First-principles data

formula, symmetry, system, method, remark, result, measured
Ti2NbCu3, P3m1, -, PET-OMat-S (machine-learned potential), -, volume 14.9 Å³ per atom, -
InAlS3, Cm, "-3% uniaxial strain along [010], other dimensions held", CHGNet 0.3.0+D3(BJ) (machine-learned potential), -, "energy relative to the unstrained cell 4.699 meV/atom; uniaxial stress, positive in tension -2.754 GPa", -
TiNbCo6 intermetallic, "P4/mmm, No. 123", "(001) biaxial strain, ε = +0.75%", r2SCAN meta-GGA, -, lattice constant a 3.601 Å; lattice constant c 7.077 Å; density 8.945 g/cm³; mean distance to the nearest neighbour 2.515 Å; shortest distance from Nb to its first shell of neighbours 2.542 Å; longest distance from Nb to its first shell of neighbours 2.546 Å, -
ordered Sn0.75Ge0.25O2, "C2/m, No. 12", "uniaxial [100] strain of -4.5%, laterally clamped", HSE06@PBE, -, calculated smallest direct gap 2.795 eV, -
GdNaSSe, "R3m, No. 160", "(0001) biaxial strain, ε = +1.5%", MACE-MPA-0 (machine-learned potential), -, volume 25.6 Å³ per atom, -
Ag2Se, Pn-3m, -, DFT-LDA, -, lattice constant a 5.519 Å; density 5.822 g/cm³; mean distance to the nearest neighbour 2.390 Å; shortest distance from Ag to its first shell of neighbours 2.390 Å; longest distance from Ag to its first shell of neighbours 2.390 Å, Ag2Se (P212121): density 8 g/cm³
SrAgSF, P4/nmm, -1.2% uniaxial strain along [001], DFT (PBEsol), without LO-TO splitting, highest zone-center phonon 311 cm⁻¹, -
yttrium scandium nitride (YScN2), "P-4m2, No. 115", -, MACE-MPA-0+D3(BJ) (machine-learned potential), without LO-TO splitting, highest zone-center phonon 574 cm⁻¹, -
Li2PtGa intermetallic, "F-43m, No. 216", -, DFT-LDA, -, volume 13.0 Å³ per atom, volume 13.97 Å³/atom (diffraction)
gallium scandium nitride (Ga5ScN6), "Cm, No. 8", using the Ga5AlN6 cell parameters, DFT (PBE), -, calculated band gap 2.50 eV, -
Fe9NiPd2 intermetallic, "P4/mmm, No. 123", -, AM05, doubtful: it includes the strain energy of another functional's geometry, formation energy 0.08 eV per atom, -
Nb3WSe7Te, "P3m1, No. 156", "(0001) biaxial strain, ε = -1.5%", vdW-DF2, doubtful, density of states within about 0.4 eV of the Fermi level 0.602 states/eV per atom, -
LuYO3, P3m1, -, optB88-vdW, without LO-TO splitting, highest zone-center phonon 510 cm⁻¹, -
potassium copper antimonide (K2CuSb), "Cmcm, No. 63", "(001) biaxial strain, ε = -1%", r2SCAN meta-GGA, -, longest distance from Sb to its first shell of neighbours 2.497 Å; strain normal to the (001) plane 0.940 %, -
Ti3CN2, "P-3m1, No. 164", using the Hf3CN2 cell parameters, DFT (PBEsol), -, density of states within about 0.2 eV of the Fermi level 0.496 states/eV per atom, -
cubic perovskite NbKO3, -, "(110) biaxial strain, ε = -0.75%", DFT (PBE), -, volume 12.9 Å³ per atom, unstrained NbKO3 (P4mm): volume 12.98 Å³/atom (diffraction)
hafnium nickel silicide (Hf3NiSi4), "Pm, No. 6", -, DFT (PBEsol), -, lattice constant a 5.083 Å; lattice constant b 3.771 Å; lattice constant c 6.706 Å; density 9.290 g/cm³; mean distance to the nearest neighbour 2.468 Å; β of the conventional cell 100.8 °, -
RuNi intermetallic, "R-3m, No. 166", "(0001) biaxial strain, ε = +3%", DFT (PBEsol), -, "density of states within about 0.2 eV of the Fermi level 1.406 states/eV per atom; mean Fermi velocity 3.614 10⁵ m/s; energy relative to the unstrained cell 37.33 meV/atom; mean in-plane stress, positive in tension 15.64 GPa", -
ordered Hf0.25Ti0.75O2, "P2, No. 3", +1% strain applied along the [001] axis, MACE-MPA-0 (machine-learned potential), -, "energy relative to the unstrained cell 0.820 meV/atom; uniaxial stress, positive in tension 2.383 GPa", -
Ta3Ru8Al intermetallic, "R3m, No. 160", -, SevenNet-0 (machine-learned potential), without LO-TO splitting, highest zone-center phonon 366 cm⁻¹, -
β′-AgZn, Pm-3m, -1.5% biaxial strain in the (001) plane, LAK, doubtful, energy relative to the unstrained cell 2.668 meV/atom, -
Zr3Si5C8, P-4, +1% biaxial strain in the (100) plane, DFT-LDA, doubtful: the gap is so narrow that the bands may be inverted, hole mass (harmonic mean over directions) 0.691 m_e, -
ordered Ga0.75Al0.25As, "Pm, No. 6", +3% [001]/[100] shear strain, HSE06 hybrid DFT, -, calculated smallest direct gap 1.185 eV, "Ga0.75Al0.25As (alloy, F-43m): band gap 1.81 eV (film, 300 K, direct, reflectivity)"
Al2In4NSb5, "P3m1, No. 156", -, r2SCAN meta-GGA, doubtful: it includes the strain energy of another functional's geometry, formation energy -0.09 eV per atom, -